PET-MAD-S 1.6 (machine-learned potential) run on AgIn2AsTe2 (I-4m2, tetragonal) finished: single-crystal elastic constant C44 = 21.57 GPa, Hill-averaged Poisson ratio = 0.344, longitudinal acoustic velocity (polycrystalline average) = 3.396 km s⁻¹, S-wave velocity of the polycrystalline material = 1.654 km s⁻¹, elastic-constant Debye temperature T_D = 174.3 K
LDA run on Zr3Ir2CuAl3 (P-62m) (remark: doubtful: it includes the strain energy of another functional's geometry) finished: E_form = -0.76 eV/atom
r2SCAN run on CsRbLi2Hg2Se4 (Cmm2, orthorhombic), lattice fixed to that of CsRbLi2Hg2Te4 finished: average nearest-neighbor distance ⟨d_NN⟩ = 2.787 Å, average distance from the Se site to its 3 nearest neighbors = 2.654 Å
LDA run on Sn3SSe5 (R3, rhombohedral), strained +3.6% in shear between [1-100] and [11-20] finished: calculated minimum direct band gap = 0.609 eV; vs measured: unstrained Sn3SSe5 (alloy, P-3m1): optical gap = 1.41 eV (300 K, piezoreflectance)